| Compound | Symmetry | Theory | Result | expt. |
|---|---|---|---|---|
| cubic Mg3WN4 | P-43m, no. 215 | r2SCAN | cell volume per atom 19.6 Å³/atom | - |
| tetragonal Y2CuO2Se2 | P-4m2, no. 115 | PBE | volumetric mass density 5.58 g/cm^3; energy above the lowest-energy combination of other phases 64 meV/atom; cohesive energy (E_coh) 5.54 eV atom⁻¹; total density of states (TDOS) at EF 0.45 per eV per atom | - |
| C14 Laves phase Mg2Cu3Si | - | r2SCAN | volumetric mass density 5.30 g/cm^3; energy above the lowest-energy combination of other phases -74 meV/atom; cohesive energy (E_coh) 3.54 eV atom⁻¹; total density of states (TDOS) at EF 0.20 per eV per atom | - |
| rhombohedral Ca2BN2(N3) | R-3m, no. 166 | r2SCAN+rVV10 | cell volume per atom 15.2 Å³/atom | - |
| tetragonal LiBaTe2 | P4/nmm, no. 129 | PBE | total magnetic moment per atom 0.00 μB per atom | - |
| tetragonal MgOsSi | P4/nmm, no. 129 | PBE | E_f -0.28 eV atom⁻¹ | - |
| TiCoBe4 | Cmmm | r2SCAN | E_f -0.21 eV atom⁻¹ | - |
| orthorhombic thallium calcium bromide (TlCaBr3) | Pnma, no. 62 | a fit to the RPA's screening (on r2SCAN's bands) | inverse screening radius 1.18 Å⁻¹ | - |
| triclinic Li7Fe4O12 | P1, no. 1 | r2SCAN+U | E_f -1.74 eV atom⁻¹ | - |
| Na10Ba2O7 | Cm | PBEsol | E_f -1.47 eV atom⁻¹ | - |
| NaLiAl2Se4 | Pm | HSEsol | calculated band-gap energy 2.81 eV | - |
| tetragonal Cs4BiSbCl12 | P4/mmm, no. 123 | r2SCAN+rVV10 | total magnetic moment per atom 0.00 μB per atom | - |
| LiRuGe | P-3m1 | r2SCAN | calculated band-gap energy 0.00 eV | - |
| PdPtBr4 | P42/m | r2SCAN+rVV10 | cell volume per atom 27.9 Å³/atom | - |
| monoclinic KSbS2 | Pc, no. 7 | HSE06+D3 | calculated band-gap energy 2.03 eV | KSbS2 (C2/c): band gap = 1.67 eV (polycrystal, 300 K, database entry flagged as not calculated) |
| tetragonal V2IrB2 | P4/mbm, no. 127 | r2SCAN | total magnetic moment per atom 0.13 μB per atom | - |